DFT results

Formula  Symmetry  Case  Method  Remark  Result  experiment
Ti3Co3GeSi2  P-62m  -  PBEsol  -  cell volume per atom 12.8 A^3/atom  -
PbSn₄Se₅ (lead tin selenide)  I4/mmm  -  PET-MAD-S 1.6 (machine-learned potential)  -  cell volume per atom 27.9 A^3/atom  -
YSc₂InN₄ (yttrium scandium indium nitride)  I4/mmm  -  PET-MAD-S 1.6 (machine-learned potential)  -  E_form -1.54 eV/atom  -
Zr3TiO8  P-4m2  at 2 GPa  rigid-ion Morse (force field)  doubtful  cell volume per atom 10.7 A^3/atom  -
ordered Sn₀.₅Ge₀.₂₅Si₀.₂₅  Pmm2  -  PBEsol+SOC  -  N(E) within ~0.2 eV of EF 0.068 states/eV per atom  -
PbCdTe2  R-3m  +1% biaxial strain in the (0001) plane, other dimensions held  PBE  -  computed bandgap 0.00 eV  -
Au₅Bi intermetallic  R32  -0.8% uniaxial strain along [1-100]  PBE  -  cell volume per atom 20.1 A^3/atom  -
CoPtSi₄ (cobalt platinum silicide)  P4/mmm  -  PET-OMat-S (machine-learned potential)  -  B0 151 GPa  -
NbS₂ (niobium disulfide)  -  atomically thin sheet  PBE  -  mean distance to the closest neighbouring atom 2.482 angstrom; thickness between the outermost atoms 3.122 angstrom; a 3.343 angstrom; average distance from the Nb site to its 6 nearest neighbors 2.482 angstrom  -
BaLaBi intermetallic  I4/mmm  -  PBE  -  E_form -0.78 eV/atom  -
CaMgB₈ (calcium magnesium boride)  Pmn2₁  -1% biaxial strain in the (001) plane  PBE  -  longest B–neighbour distance in the first coordination sphere 1.872 angstrom; strain along the (001) plane normal 0.488 %  -
Cu₂Se (copper(I) selenide)  Pn3̄m  at 1.5 GPa  PBEsol+D3  -  cell volume per atom 22.0 A^3/atom  Cu2Se (F-43m) at ambient pressure: volume 16.60 Å³/atom (diffraction)
NbSe2  -  sheet, -2.4% biaxial strain in its plane  PBE  -  softest optical mode frequency at q = 0 (negative if unstable) 127.8 cm^-1  -
MgHgZnS3  P3m1  -0.8% biaxial strain in the (0001) plane  PBEsol  -  strain along the (0001) plane normal 0.661 %  -
ordered NiSn₀.₇₅Si₀.₂₅  Pm  +3% biaxial strain in the (010) plane  rSCAN  -  N(E) within ~0.2 eV of EF 0.326 states/eV per atom  -
CrBN₂  P6̄m2  -  rVV10  -  ρ 2.866 g cm⁻³; mean distance to the closest neighbouring atom 1.668 angstrom; a 2.889 angstrom; average distance from the Cr site to its 3 nearest neighbors 1.668 angstrom  -
2H-silicon carbide  -  started as wurtzite  PBE+D4  -  computed lowest direct bandgap 3.961 eV  SiC (3C, F-43m): smallest direct gap 6.0 eV (298 K)
MoPO₅  P4/n  -  r²SCAN  -  net magnetization 0.14 Bohr magnetons per atom  -
HfTa₂NbC₄ (hafnium tantalum niobium carbide)  I4/mmm  +2.25% biaxial strain in the (110) plane  PBE  -  N(E) within ~0.2 eV of EF 0.302 states/eV per atom  -
TaVS₅ (tantalum vanadium sulfide)  Pm  -  PET-OMat-S (machine-learned potential)  -  cell volume per atom 21.7 A^3/atom  -
Ba₂BiTaO₆ (barium bismuth tantalum oxide)  R3̄  +1% uniaxial strain along [1-100]  MACE-MPA-0 (machine-learned potential)  doubtful: the cells may differ in a second way, such as a distortion that only some of them made, so their differences needn't come from the stated change  cell volume per atom 16.4 A^3/atom  -
Zn5S4Se  I-4m2  -1.2% biaxial strain in the (001) plane  PBEsol  -  computed bandgap 1.81 eV  -
CuCdS₂ (copper cadmium sulfide)  P4̄m2  -  PBE  -  a 3.954 angstrom; c lattice constant 5.530 angstrom; ρ 4.611 g cm⁻³; mean distance to the closest neighbouring atom 2.361 angstrom; shortest Cu–X distance (X in the first shell) 2.303 angstrom; longest Cu–neighbour distance in the first coordination sphere 2.303 angstrom  -
Ba₂TiMnO₆ (barium titanium manganese oxide)  P4/mmm  -  PET-OMat-S (machine-learned potential)  not the ground state  cell volume per atom 13.0 A^3/atom  -
L21 MnPd₂Al  -  -  PBEsol  without LO-TO splitting  highest-frequency Γ mode without LO–TO splitting 265 cm^-1  -
defect chalcopyrite cadmium indium telluride  -  +1.6% uniaxial strain along [001]  LDA  -  cell volume per atom 33.0 A^3/atom  unstrained CdIn2Te4 (I-4): volume 34.10 Å³/atom (diffraction)
BaCd₂P₂ (barium cadmium phosphide)  P3̄m1  -  GLLB-SC  -  electron effective mass m* 0.16 m_0  -
SiO₂ (silica)  P2₁3  -  HSE06@PBE  -  computed bandgap 7.50 eV  SiO2 (hexagonal, P3121): band gap 8.9 eV (direct)
Cu2SSe  P-6m2  -  r2SCAN+rVV10  -  second-order elastic constant C44 -10.27 GPa  -
SICl  R3̄  -  r2SCAN+rVV10  -  directional harmonic mean hole mass ⟨1/mh*⟩⁻¹ 0.945 m_0  -
ordered TlBr₀.₅Cl₀.₅  P4/mmm  -  PBE  -  E_form -1.01 eV/atom  -
Sb₂Se₃ (antimony selenide)  -  atomically thin sheet, on the lattice of Sb2S3  HSE03  -  ionization energy 5.29 eV  -